DFT results

Calculations on Li3PS4 (space group Pmn21) with HSE06 yield a lattice parameter a of 7.727 Å, a lattice parameter b of 6.583 Å and a c-axis length of 6.186 Å. As measured, Li3PS4 (Pmn21) has a = 7.756, b = 6.563, c = 6.136 Å (298 K, time-of-flight neutron powder diffraction, on the paper's own axes).
Calculations on Fe4Pt3Ni7 (space group P4/mmm) with SevenNet-0 (machine-learned potential) yield a bulk modulus K of 199 GPa.